Calculated properties

Task: estimate the DFT-PBEsol result for Sr2PbTiO6 (P4/mmm, tetragonal).
Answer: computed minimum vertical band gap 1.627 eV

Q: What does DFT-PBEsol give for RhAuCu2Zn4 (Pmmm, orthorhombic)?
A: The E_f is -0.21 eV per atom.

Task: estimate the DFT-PBEsol result for TaNbP2 (Pc) (-1.5% biaxial strain in the (001) plane).
Answer: distance from P to its farthest first-shell neighbor 2.508 Å and (001) out-of-plane strain 1.426 %

Task: estimate the DFT-PBE result for PbFCl-type BaFBr.
Answer: E_f -3.18 eV per atom

Task: estimate the SevenNet-0 (machine-learned potential) result for Pb2TiRuO6 (I4/m).
Answer: softest optical mode frequency at q = 0 (negative if unstable) -64.44 cm-1

Task: estimate the DFT (LDA) result for a two-dimensional structure of ordered W0.5Mo0.5S1.5Se0.5 (-0.8% in-plane uniaxial strain perpendicular to the shortest lattice vector).
Answer: computed minimum vertical band gap 1.683 eV

Task: estimate the TASK result for InN (F-43m).
Answer: computed E_gap 0.27 eV
Experiment gives it a band gap of 0.61 eV (zincblende, direct).

Task: estimate the DFT (LDA) result for ZrHfCN (R3m, rhombohedral).
Answer: mean atomic volume 11.8 Å³ per atom

Q: What does DFT-HSE06 give for a two-dimensional structure of ordered GeS0.5Se0.5 (biaxial in-plane strain ε = +2%)?
A: The computed E_gap is 1.69 eV.

Task: estimate the DFT-PBE result for SnPbZrTiO6 (Pmm2, orthorhombic).
Answer: hole conductivity effective mass (directional harmonic mean) 0.489 m0

Q: What does DFT-PBE give for CaVS3 (P4mm) (spins alternating (110) planes)?
A: The mass density is 2.710 g cm⁻³ and the mean nearest-neighbour (NN) spacing is 2.354 Å.

Q: What does DFT-PBE give for Zn2CdGa2GeO8 (Cm, monoclinic) (-0.5% [010] uniaxial strain)?
A: The mean atomic volume is 11.7 Å³ per atom.

Q: What does r²SCAN0 give for AlTaO4 (aluminum tantalate) (P-4m2, tetragonal)?
A: The computed E_gap is 5.65 eV.

Task: estimate the DFT-PBE result for Au2Ge2Te5 (P-3m1, trigonal).
Answer: mean atomic volume 26.1 Å³ per atom

Task: estimate the DFT-PBEsol result for MnFe3Ni12 (P4/mmm, tetragonal) ((001) biaxial strain, ε = -0.8%).
Answer: unit cell dimension a 3.468 Å, c 14.10 Å, mass density 9.081 g cm⁻³, mean nearest-neighbour (NN) spacing 2.451 Å, shortest Ni–neighbor distance in the first coordination shell 2.450 Å and distance from Ni to its farthest first-shell neighbor 2.497 Å

Task: estimate the LAK result for CdPbSSe (Pmm2).
Answer: mean atomic volume 33.6 Å³ per atom

Q: What does DFT-PBEsol give for hexagonal gallium phosphide?
A: The mean atomic volume is 20.1 Å³ per atom.
As measured, GaP (F-43m) has a volume of 20.24 Å³/atom (diffraction).

Task: estimate the DFT-PBEsol result for LaNdCrO4 (I4mm).
Answer: highest spin moment of any atom 3.339 μ_B

Task: estimate the SevenNet-0 (machine-learned potential) result for InGaPSb (Pmm2) (+2.4% biaxial strain in the (100) plane, other dimensions held).
Answer: elastic strain energy 10.11 meV per atom and half-trace of the in-plane stress tensor (compression negative) 2.257 GPa

Q: What does DFT-PBE give for Nd3Cr11B4 (Cmmm, orthorhombic)?
A: The mean atomic volume is 13.6 Å³ per atom.

Q: What does r²SCAN+D3(BJ) give for y-yttrium pyrosilicate?
A: The mean atomic volume is 12.7 Å³ per atom.
In the lab, it shows a volume of 12.79 Å³/atom (diffraction).

Q: What does PET-OMat-S (machine-learned potential) give for PdNiGeSi (P4mm, tetragonal) ((100) biaxial strain, ε = +1.6%)?
A: The elastic strain energy is 2.378 meV per atom and the half-trace of the in-plane stress tensor (compression negative) is 1.589 GPa.

Task: estimate the HSE06@PBE result for ordered In0.25Ga0.75N (P-4m2, tetragonal) ((001) biaxial strain, ε = -1.2%).
Answer: computed minimum vertical band gap 2.045 eV
Measurements on In0.25Ga0.75N (alloy, P63mc) find a band gap of 2.55 eV (film, 105 nm, 295 K, optical transmission).

Task: estimate the PET-OMat-S (machine-learned potential) result for WC-type molybdenum mononitride ((0001) biaxial strain, ε = +3%).
Answer: elastic strain energy 26.80 meV per atom and half-trace of the in-plane stress tensor (compression negative) 13.91 GPa

Q: What does PBE0 give for ZnCd2S2Se (P3m1, trigonal)?
A: The computed minimum vertical band gap is 2.927 eV.

Q: What does DFT-PBEsol give for Ga2Al2B3As7 (I-4m2, tetragonal) (-1.2% [100] uniaxial strain)?
A: The hole conductivity effective mass (directional harmonic mean) is 0.194 m0, the elastic strain energy is 1.351 meV per atom and the longitudinal stress in uniaxial tension (+) or compression (−) is -1.936 GPa.

Task: estimate the PET-MAD-S 1.6 (machine-learned potential) result for NaLaZr2O6 (Fm-3m).
Answer: mean atomic volume 14.0 Å³ per atom

Task: estimate the EAM (force field) result for TiW3 (P2/m) (+1.5% uniaxial strain along [001]).
Answer: elastic strain energy 3.381 meV per atom and longitudinal stress in uniaxial tension (+) or compression (−) 4.401 GPa

Q: What does WC give for Hf3Co3GeSi2 (P-6) (remark: doubtful: it includes the strain energy of another functional's geometry)?
A: The E_f is -0.80 eV per atom.

Task: estimate the DFT-PBE result for ordered Sn0.2Si0.8C (P3m1, trigonal) (+2% strain along [0001], no Poisson relaxation).
Answer: computed E_gap 0.88 eV

Task: estimate the PET-MAD-S 1.6 (machine-learned potential) result for ordered Mg0.5Zn0.5Se (P-4m2, tetragonal) ((100) plane strained biaxially by +1%, remaining dimensions unchanged).
Answer: softest optical mode frequency at q = 0 (negative if unstable) 80.37 cm-1

Q: What does DFT-PBE give for face-centered cubic silver (external pressure of 4 GPa)?
A: The computed E_gap is 0.00 eV.
Measurements on Ag (Fm-3m) at ambient pressure find a band gap of 0 eV (a metal, no gap).